According to BLYP, the rubidium calcium tin selenide Rb$_{2}$CaSn$_{2}$Se$_{4}$ in C2/m has a theoretical band gap of 0.89 eV. At the HSE06+D3(BJ) level, a 2D sheet of nickel tin telluride Ni$_{2}$SnTe$_{2}$ in P6$_{3}$/mmc (3L) shows a theoretical band gap of 0.00 eV. At the HSE06 level, Au$_{2}$MgSiS$_{3}$Se in Cm shows a theoretical band gap of 1.93 eV. At the rev-vdW-DF2 level, the (110) face of titanium tungsten nitride TiWN in I4$_{1}$md (6.0 Å thick) shows a theoretical band gap of 0.00 eV. According to HISS, the (11-20) face of lanthanum nickel germanide LaNiGe in P6$_{3}$/mmc (6.2 Å thick) has a theoretical band gap of 0.00 eV. According to HISS, the (101) surface of V3CoNi2 in P4/mmm (9.8 Å film) has a theoretical band gap of 0.00 eV. According to HISS, the (101) surface of PdAuIn4 in P4/mmm (14.9 Å film) has a theoretical band gap of 0.00 eV. According to r2SCAN+SOC, the (11-20) face of molybdenum nitride MoN$_{2}$ in P-6m2 (11.5 Å thick) has a theoretical band gap of 0.00 eV. According to vdW-DF-cx, a (0001) film of Au3Cu (about 12 Å thick ({0001} on the underlying hexagonal axes), with Ag for the outermost Au) has a theoretical band gap of 0.00 eV. According to HSE06, MnRuCoGa in F-43m has a theoretical band gap of 0.00 eV. At the r²SCAN level, PdRhSe3 in R-3 shows a theoretical band gap of 0.00 eV. According to WC, the vanadium oxide VO in P4/nmm has a theoretical band gap of 0.00 eV. At the sX-LDA level, SnS2 in I-42d shows a theoretical band gap of 2.64 eV. Measurements on SnS2 (P-3m1) find a band gap of 2.1 eV (n-type). According to r²SCAN, GaNbO4 in C2/m has a theoretical band gap of 4.03 eV. At the HSE03 level, the magnesium scandium boride MgSc$_{2}$B$_{6}$ in P6/mmm shows a theoretical band gap of 0.00 eV. At the r²SCAN level, Mg$_{3}$SnSTe$_{3}$ in Cm shows a theoretical band gap of 0.46 eV. At the HSE06 level, the (110) face of Sc-Rh compound ScRh$_{4}$ in I4/m (8.6 Å thick) shows a theoretical band gap of 0.00 eV. According to N12, a (11-20)-oriented RbBrF$_{2}$ surface in R-3m (4.6 Å thick) has a theoretical band gap of 3.46 eV. At the HSE06 level, the zirconium cobalt ruthenium silicide Zr$_{2}$CoRuSi$_{2}$ in C2/m shows a theoretical band gap of 0.00 eV. According to HSE06+D3(BJ), AlSnTe in C2/m has a theoretical band gap of 0.42 eV. At the HSE06 level, the (010) face of lithium tantalum oxide Li$_{3}$TaO$_{4}$ in C2/m (7.6 Å thick) shows a theoretical band gap of 3.52 eV. Measurements on bulk Li3TaO4 (alloy, Fm-3m) find a band gap of 4.65 eV. According to HSE06, a (100)-oriented LaRuAsO surface in P4/nmm (8.2 Å thick) has a theoretical band gap of 0.00 eV. According to HSE12, La$_{2}$Ru$_{2}$GeSi in P4mm has a theoretical band gap of 0.00 eV. According to HSE06, a thin film exposing the (010) face of Sc-Au compound ScAu$_{5}$ (about 8 Å thick, with platinum in place of the outermost gold) has a theoretical band gap of 0.00 eV. According to HSE12, MgZnO2 in Pmma has a theoretical band gap of 4.90 eV. In the lab, Mg0.5Zn0.5O (alloy) shows a band gap of 4.5 eV (film, metastable solid solution). At the HSE12s level, the (100) face of indium phosphide InP in P4$_{2}$/mnm (17.9 Å thick) shows a theoretical band gap of 1.78 eV. In experiments on bulk InP (F-43m), the band gap is 1.35 eV (300 K). At the HSE06 level, the zirconium titanium germanide Zr$_{2}$TiGe$_{2}$ in P4/mbm shows a theoretical band gap of 0.00 eV. According to PBEsol, the titanium tantalum molybdenum carbide Ti$_{4}$TaMo$_{3}$C$_{6}$ in P1 has a theoretical band gap of 0.00 eV. According to PBEsol, the Co-Ni-Cu compound Co$_{4}$NiCu$_{2}$ in R3m has a theoretical band gap of 0.00 eV. According to HISS, a (110)-oriented LaInOSe$_{2}$ surface in Aem2 (5.3 Å thick) has a theoretical band gap of 3.23 eV. At the PBEsol level, a (100)-oriented BaBF$_{5}$ surface in Pmn2$_{1}$ (12.4 Å thick) shows a theoretical band gap of 6.68 eV. According to HSE06, a thin film exposing the (010) face of Hf$_{2}$NiGeSi (approximately 8 Å thick, indexed in the unit cell of the ordered structure) has a theoretical band gap of 0.00 eV.